Calculated properties

rhombohedral copper scandium oxide, temperature: 300; r²SCAN; share of the heat-carrying phonons' scattering that is by four-phonon collisions at 300 K by the Boltzmann equation in r2SCAN: 17.4 %; free path beyond which half of the heat is carried at 300 K by the Boltzmann equation in r2SCAN: 76.2 nm; ratio of the lattice thermal conductivity to the linear expansion at 300 K in r2SCAN: 6.26 MW/m
Li₃Pt₂In₃ (101) surface (P4̄m2); r²SCAN; surface energy: 0.83 J/m²
KSr₂Ir (R3̄m); r2SCAN+rVV10; density: 3.76 g/cm³; energy above competing phases: 222 meV/atom; cohesive energy: 3.04 eV/atom; states at Fermi level: 0.54 per eV per atom
CsMg6Al5Te14 (P1); r²SCAN; shear modulus: 13 GPa; Young's modulus: 34 GPa
MgScS2 (Fd-3m); r²SCAN; least plasma energy over polarisations: 3.51 eV; ratio of the second-greatest to the greatest of the three principal plasma energies: 1; share of sunlight that a flat surface absorbs: 61 %; transmittance of daylight through a film 200 nm thick: 16 %; plasmonic quality −ε1/ε2 at 555 nm: 0.00; reflectance at 555 nm: 8 %
MgNbB₄ (0001) surface (P6/mmm); r²SCAN; surface energy: 1.70 J/m²
Cu₂SiP₂ (I4̄2d); HSE; calculated band gap: 0.00 eV
ordered Hg₀.₅Cd₀.₅Te (P4̄m2); HSE06, on the structure from r2SCAN+rVV10, of the electrons alone, at long wavelengths; birefringence in HSE06: 0.025; refractive index in HSE06: 3.028
SiSF₈ (R3); HSE; calculated band gap: 7.17 eV
CdInGaSnP₄ (P222); r2SCAN+rVV10; net magnetic moment: 0.00 μB per atom
Bi12GeO20 (I-4); HSE; volume: 16.6 Å³ per atom [measured: Bi12GeO20 (I23): volume 15.82 Å³/atom (diffraction)]
Zr₂TiGeO₈ (I4̄2m); r²SCAN; electronic permittivity: 5.53; lowest optical vibration at Γ: 145 cm⁻¹; highest vibration at Γ, with the longitudinal shift: 787 cm⁻¹; mean frequency of the polar vibrations: 229 cm⁻¹
CoV₂Se₄ (C2/m); r²SCAN (remark: the magnetic order is undecided); net magnetic moment: 0.00 μB per atom
LiAg₂O₃ (Pmmn); r²SCAN; density: 6.36 g/cm³; energy above competing phases: 47 meV/atom; cohesive energy: 3.24 eV/atom; states at Fermi level: 0.27 per eV per atom
MgAl2S4 (R-3m); MPB, on r2SCAN with the gap of HSE06; shortest wavelength at which a waveguide's dispersion is anomalous: 651 nm
HgBeSe2 (I-42d), temperature: 300; Boltzmann equation in the hybrid HSE06; mean lattice thermal conductivity in HSE06 at 300 K: 2.1 W/(m K); lattice thermal conductivity in its worst direction at 300 K by the Boltzmann equation in HSE06: 1.96 W/(m K); ratio of the best direction's lattice thermal conductivity to the worst's at 300 K by the Boltzmann equation in HSE06: 1.11; mean width of the phonons, as a share of their frequency, at 300 K by the Boltzmann equation in HSE06: 2.61 %; share of the lattice thermal conductivity that is tunnelling between modes at 300 K by the Boltzmann equation in HSE06: 5.54 %
ordered Cs₀.₅K₀.₅I (P4/mmm); G0W0 from r2SCAN (with r2SCAN's spin-orbit coupling added); calculated least direct gap by G0W0 with spin-orbit coupling: 5.93 eV; calculated excess of the least direct gap over the band gap by G0W0 with spin-orbit coupling: 0.09 eV
CuAu-type NaBi; r2SCAN+rVV10; volume: 27.7 Å³ per atom
CsAgAuTaTe4 (Ama2); r²SCAN; calculated band gap: 1.43 eV
MgSn₃Te₄ (R3m); r2SCAN+rVV10; net magnetic moment: 0.00 μB per atom
Au₃ScO₆ (P1̄); r²SCAN; net magnetic moment: 0.00 μB per atom
GaHfNBr (Pmmn); r2SCAN+rVV10; width of the clear window above the lowest plasmon: 0.00 eV; width of the hyperbolic range of photon energy: 2.17 eV; chroma C*: 30; lightness L*: 71; redness a*: 7; yellowness b*: 29
Si₁₃As₉ (P2/m); HSE; calculated least direct gap: 1.64 eV
wurtzite BeSe (P63mc), temperature: 300; Boltzmann equation in r2SCAN; mean lattice thermal conductivity in r2SCAN at 300 K: 81.1 W/(m K); lattice thermal conductivity in its worst direction at 300 K by the Boltzmann equation in r2SCAN: 80.32 W/(m K); ratio of the best direction's lattice thermal conductivity to the worst's at 300 K by the Boltzmann equation in r2SCAN: 1.02; mean width of the phonons, as a share of their frequency, at 300 K by the Boltzmann equation in r2SCAN: 0.21 %; share of the lattice thermal conductivity that is tunnelling between modes at 300 K by the Boltzmann equation in r2SCAN: 0.03 %